Calculated properties

| Compound | Symmetry | System | Theory | Remark | Result | expt. |
|---|---|---|---|---|---|---|
| Ca3UN4 | I4/mmm | - | r2SCAN | - | bulk modulus 125 GPa | - |
| RbAuTe | P63/mmc | - | r²SCAN+rVV10 | - | density 6.89 g/cm³; energy above competing phases 5 meV/atom; cohesive energy 3.10 eV/atom; states at Fermi level 0.02 per eV per atom | - |
| CaCu4P2 | P42/mnm | - | r2SCAN | - | magnetic moment 0.00 μB per atom | - |
| ZnGdCsO3 | Cmcm | - | r2SCAN | - | formation energy -2.40 eV per atom | - |
| olivine-type Fe2SiSe4 | - | - | r²SCAN+rVV10 | - | density 5.16 g/cm³; energy above competing phases 54 meV/atom; cohesive energy 4.02 eV/atom | - |
| nickel tetrafluoride | Cmce | spin polarisation off | r2SCAN | - | formation energy -1.51 eV per atom | - |
| K2CdN12 | P-4 | - | r2SCAN | - | density 1.96 g/cm³; cohesive energy 3.88 eV/atom | - |
| NbNiF6 | P-1 | - | r²SCAN+U | - | volume 13.3 Å³ per atom | - |
| half-Heusler MgLiP | F-43m | - | PBE | - | magnetic moment 0.00 μB per atom | - |
| AuTlSe | Cmcm | - | vdW-DF-cx | - | formation energy -0.15 eV per atom | - |
| CrGaLi2O4 | P2/c | - | HSE06 | - | band gap by HSE06 5.33 eV | - |
| Tc2MnNiO6 | R-3 | - | r²SCAN+rVV10 | - | density 6.34 g/cm³; cohesive energy 5.52 eV/atom | - |
| RhNbK2P2 | Ibam | - | r²SCAN+rVV10 | the crystal is unstable | energy given off on taking up O2 16.32 eV per molecule | - |
| Co4Fe2TiSi | R-3m | - | r2SCAN | - | density 7.59 g/cm³; energy above competing phases 100 meV/atom; cohesive energy 5.05 eV/atom; states at Fermi level 0.29 per eV per atom | - |
| Ru2NaO4 | P-1 | - | r²SCAN+rVV10 | - | formation energy -1.28 eV per atom | - |
| Na3MgNbO5 | C2/m | - | HSE06 | - | calculated band gap 5.10 eV | - |
| GaOCl | Pca21 | - | HSE06+D3 | - | calculated least direct gap 4.37 eV; density 3.42 g/cm³; energy above competing phases -2 meV/atom | - |
| lithium calcium germanate | I-42m | - | HSE06 | - | calculated band gap 6.18 eV | - |
| Fe5Na3O9 | P-1 | - | r²SCAN+U | - | volume 10.9 Å³ per atom | Fe5Na3O9 (C2/c): volume = 12.59 Å³/atom (diffraction) |
| TiNaF4 | Fdd2 | - | r²SCAN+U | - | formation energy -3.46 eV per atom | - |
| SnFe3 | Pm-3m | - | r2SCAN | - | magnetic moment 1.98 μB per atom | SnFe3 (P63/mmc): saturation moment per atom = 1.7 μB (single crystal, 2 K, SQUID magnetometry) |
| FeNiLi2O4 | P2/c | - | r²SCAN+U | - | largest atomic moment 3.91 μB; magnetisation 0.68 T; lead of parallel spins over the best other order 5.6 meV per magnetic atom | - |
| PdNaAs | Cmcm | - | r2SCAN | - | formation energy -0.56 eV per atom | - |
| NbCsI3 | P63/mmc | - | r²SCAN+rVV10 | - | formation energy -1.03 eV per atom | - |
| PbBa3O5 | P4/mmm | - | r²SCAN, harmonic | - | lowest optical phonon at Γ (negative if imaginary) by r2SCAN -75 cm⁻¹; highest phonon at Γ without the LO shift by r2SCAN 619 cm⁻¹; lowest phonon among the waves that double the cell (negative if imaginary) by r2SCAN -79 cm⁻¹; most imaginary phonon (negative, or 0 if there is none) by r2SCAN -79 cm⁻¹; top of the phonon spectrum by r2SCAN 694 cm⁻¹ | - |
| Sr2MnAlAsO3 | P4/nmm | - | r2SCAN | - | volume 15.2 Å³ per atom | - |
| PbPSe3 | P21/c | - | r2SCAN | - | volume 26.8 Å³ per atom | - |
| KCr(CO3)2 | R-3 | - | r²SCAN+U | the magnetic order is undecided | largest atomic moment 2.47 μB; magnetisation 0.29 T; lead of parallel spins over the best other order 0.0 meV per magnetic atom | - |
| L21 SnZrNi2 | - | - | r²SCAN+rVV10 | - | density 8.94 g/cm³; energy above competing phases 65 meV/atom; cohesive energy 5.34 eV/atom; states at Fermi level 0.50 per eV per atom | density = 8.82 g/cm³ (MnCu2Al type (Heusler), X-ray density, X-ray powder diffraction) |
| OH2BrCl3 | Cm | - | HSE06 | - | calculated band gap 3.36 eV | - |
| AlPtSc | Pnma | - | r2SCAN | - | volume 17.5 Å³ per atom | - |
| Pb2Au2Ba | P4/nmm | spin polarisation off | r2SCAN | - | volume 28.6 Å³ per atom | - |